DFT results

Formula; Symmetry; Case; Method; Result; observed
Ba2Be4Al2O9; P3; -; r2SCAN; "crystallographic density Dx 4.53 g/cm³; decomposition energy ΔEd (compound minus competing phases) 78 meV/atom; cohesion energy 6.09 eV atom⁻¹"; -
HfTeTi; C2/m; without spin polarization; r²SCAN+rVV10; mean atomic volume 22 Å³/atom; -
V6O11; P-1; -; r²SCANh; mean atomic volume 10 Å³/atom; volume = 10.00 Å³/atom (diffraction)
Cl4Li2Mn; R3m; -; r²SCAN+U+rVV10; E_f -1.9 eV atom⁻¹; -
KPt4SiAs2; P4/mmm; -; r2SCAN; "crystallographic density Dx 10.42 g/cm³; cohesion energy 4.85 eV atom⁻¹; density of states at the Fermi energy 0.39 per eV per atom"; -
CrLiSe2; Cmmm; -; r2SCAN; E_f -1.1 eV atom⁻¹; -
BReTa; P-62m; without spin polarization; PBE; "crystallographic density Dx 16.47 g/cm³; cohesion energy 7.95 eV atom⁻¹; density of states at the Fermi energy 0.25 per eV per atom"; -
cesium hexafluoroarsenate; R-3; -; r2SCAN; ε∞ (r2SCAN) 2.06; -
HfPdZr; Fmmm; -; PBE; mean atomic volume 20 Å³/atom; -
Mn5PtSn2; P4/mmm; -; PBE; "crystallographic density Dx 9.74 g/cm³; decomposition energy ΔEd (compound minus competing phases) 179 meV/atom; cohesion energy 3.92 eV atom⁻¹; density of states at the Fermi energy 0.53 per eV per atom"; -
GeNiO4Rb; P2_1/m; -; r2SCAN; "crystallographic density Dx 4.89 g/cm³; cohesion energy 4.57 eV atom⁻¹"; -
CoFe3O6; R-3; -; r2SCAN; mean atomic volume 10 Å³/atom; -
Cs3F6Rh; Fm-3m; -; r2SCAN; mean atomic volume 21 Å³/atom; -
Rb2MoCl6; Fm-3m; -; PBE; mean atomic volume 30 Å³/atom; -
AsMn2NaTe; P2_1/m; -; r²SCAN+rVV10; "highest magnetic moment on any atom 4.14 μ_B; μ0M 0.00 T; energy of the lowest non-ferromagnetic order relative to the ferromagnetic state -288 meV per magnetic atom"; -
K2NiO3; Pnma; -; r²SCAN+U; mean atomic volume 14 Å³/atom; -
FeGeP2; I-42d; -; r2SCAN; mean atomic volume 19 Å³/atom; -
Ge2InLa2; P4/mbm; -; r2SCAN; mean atomic volume 26 Å³/atom; -
GaLiPtTi; F-43m; start: HSE06; GW (G₀W₀@HSE06); calculated band gap 1.5 eV; -
LiMnO3; Cc; -; r2SCAN; "crystallographic density Dx 4.23 g/cm³; decomposition energy ΔEd (compound minus competing phases) 239 meV/atom; cohesion energy 4.40 eV atom⁻¹"; -
Li2Ir; P-3m1; -; r2SCAN; mean atomic volume 14 Å³/atom; -
BSe3Tl; Cc; -; PBE; "crystallographic density Dx 5.70 g/cm³; decomposition energy ΔEd (compound minus competing phases) 9 meV/atom; cohesion energy 3.46 eV atom⁻¹"; -
AgBr5Na4; I4/mmm; -; r²SCAN+rVV10; E_f -1.5 eV atom⁻¹; -
CaO4V2; I4_1/a; -; r2SCAN; "highest magnetic moment on any atom 1.51 μ_B; μ0M 0.59 T; energy of the lowest non-ferromagnetic order relative to the ferromagnetic state 5 meV per magnetic atom"; CaO4V2 (monoclinic distorted CaFe2O4-type, P21/c): ordered moment = 0.97 μB (single crystal, for V, 6 K, single-crystal neutron diffraction)